Simulation summary

K2NaVF6 in R-3m was studied in r²SCAN+U, where its volume equals 14 Å³ per atom.
Within r2SCAN, Sr(OH)2 (strontium hydroxide) in Pnma is found to have a volume of 12 Å³ per atom.
Within r2SCAN, Y4N2SeS2 in C2/m is found to have a volume of 22 Å³ per atom.
LiN in Immm was studied in r2SCAN, where its volume equals 9 Å³ per atom.
Sr2ScWO6 in R-3 was studied in r²SCAN+U, where its volume equals 13 Å³ per atom.
Within r²SCAN+rVV10, CdZn2Se3 in Cc is found to have a volume of 24 Å³ per atom.
Within r2SCAN, CaAu2F8 in I422 is found to have a volume of 15 Å³ per atom.
K2Cu(CO3)2 in Fdd2 was studied in r2SCAN, where its volume equals 14 Å³ per atom. As measured, it has a volume of 14.11 Å³/atom (diffraction).
Within r2SCAN, CaPt2AlSi in P4/nmm is found to have a volume of 18 Å³ per atom.
CdI2-type VI2 in P-3m1 was studied in r²SCAN+U+rVV10, where its volume equals 33 Å³ per atom.
double perovskite Ba2MgWO6 in Fm-3m was studied in r2SCAN, where its volume equals 13 Å³ per atom. When it is measured, the volume is 13.32 Å³/atom (diffraction).
Within r2SCAN, Na2Cu2Si4O11·2H2O in P-1 is found to have a volume of 11 Å³ per atom. Experiment gives it a volume of 10.85 Å³/atom (293 K, diffraction).
Bi3AuO6 in P2/m was studied in r2SCAN, where its volume equals 15 Å³ per atom.
Cu3(SeO3)2Cl2 in C2/m was studied in r²SCAN+rVV10, where its volume equals 15 Å³ per atom. Experimentally, it has a volume of 15.19 Å³/atom (292 K, diffraction).
CeB2C in R-3m was studied in r2SCAN, where its volume equals 12 Å³ per atom. Experimentally, it has a volume of 11.85 Å³/atom (diffraction).
Within r2SCAN, Y3Ta2N6 in I4/mmm is found to have a volume of 14 Å³ per atom.